Computed values

Formula & Space group & System & Method & Result & lab value \\
\hline
Hf4Al2CN & P-3m1 & - & r2SCAN & DOS within ~0.2 eV of EF 0.341 states/eV per atom & - \\
GaB3N2P2 & Imm2 & - & GFN1-xTB (tight binding) & V/N 14 A^3/atom & - \\
Na3GdBr6 & R3 & - & LDA & max. atomic spin moment ms 6.900 Bohr magnetons & - \\
CuAu-ordered GaAlN2 & - & - & PW91 & theoretical min. direct gap 2.863 eV & - \\
wolframite nickel tungstate & - & +1.5% uniaxial strain along [001] & PBEsol & V/N 10 A^3/atom & unstrained NiWO4 (P2/c): volume 10.65 Å³/atom (diffraction) \\
NaSnN & P63mc & - & r2SCAN & ΔHf -0.2 eV atom⁻¹ & - \\
Zn3Al2S6 & R3 & - & PBE & hole effective mass (harmonic mean over directions) 1.224 mₑ & - \\
Sn4S3Se & - & 2D form, +2.25% biaxial strain in its plane & RPBE & electron affinity 3.1 eV & - \\
Si3GeO8 & Cmmm & - & PBE & Debye temperature from elastic constants 998.7 K & - \\
CoRu2Ni & P-6m2 & - & PET-OMat-S (machine-learned potential) & G_VRH 114.2 GPa; polycrystalline Young's modulus (Hill) 294.5 GPa; C11 394.4 GPa; C12 157.6 GPa; C13 143.5 GPa; C33 421.3 GPa & - \\
FeCoP & Amm2 & - & PBE & ΔHf -0.5 eV atom⁻¹ & - \\
LiBiCl4 & - & 2D form & PBE & a 3.985 Å; b-axis length 6.842 Å; mean nearest-neighbor separation 2.689 Å; geometric thickness (center to center of the outermost atoms) 3.122 Å; smallest first-neighbour distance of chlorine 2.635 Å; longest Cl bond length in the first coordination shell 2.776 Å & - \\
geversite (platinum diantimonide) & - & +2% biaxial strain in the (001) plane & PET-OMat-S (machine-learned potential) & V/N 24 A^3/atom & unstrained PtSb2 (Pa-3): volume 22.28 Å³/atom (diffraction) \\
TiSnS3Se & P3m1 & - & HSE06 & theoretical band-gap energy 0.8 eV & - \\
Cd2SeTe & P4/mmm & - & LDA & DOS within ~0.2 eV of EF 0.376 states/eV per atom; mean carrier speed at the Fermi energy 5.021 10⁵ m/s & - \\
M-type lutetium tantalate & C2/c & - & PBE0@PBE & theoretical min. direct gap 6.761 eV & - \\